With r2SCAN, we obtain for YMnO3 (P63cm) a calculated E$_g$ of 0.99 eV. Experiment gives YMnO3 (P63cm) an optical gap of 1.35 eV (powder, absorption edge).